Simulation summary

crystal  space group  case  experiment  method  remark  result
ScTiV2P2  I4mm  cell parameters taken from ScZrV2P2  -  PET-OMAD-S (machine-learned potential)  without LO-TO splitting  highest optical phonon frequency at Γ 352 cm^-1
Ti3WPd2  Cmmm  at 4.5 GPa  -  PET-MAD-S 1.6 (machine-learned potential)  without LO-TO splitting  highest optical phonon frequency at Γ 277 cm^-1
Ca4AsSbO  I4mm  -  -  DFT (LDA)  -  Debye temperature derived from elastic moduli 371.3 K
YFe2P2  I4/mmm  cell parameters taken from YRu2P2  -  HSE12s  -  density of states within about 0.2 eV of the Fermi energy 0.237 states/eV per atom
AgNCO  Cmcm  +2% biaxial strain in the (100) plane, other dimensions held  unstrained AgNCO (Cmcm): optical gap = 4.0 eV (optical)  HSE06+D3  doubtful: it relaxed to a cell whose proportions differ from the given one's by over 8%  calculated E_gap 3.50 eV
beta-V2O5  P21/m  -1.2% uniaxial strain along [100]  unstrained V2O5 (Pmmn): volume = 12.65 Å³/atom (diffraction)  rVV10  -  average volume per atom 11.6 Å³ per atom
In4NP2As  P-4m2  -  -  DFT-HSE06  -  calculated minimum direct energy gap 0.365 eV
SO2  P2_12_12_1  +1.5% [001]/[010] shear strain  -  PET-MAD-S 1.6+D3(BJ) (machine-learned potential)  -  lowest optical-branch frequency at the BZ center (negative for an imaginary mode) 50.89 cm^-1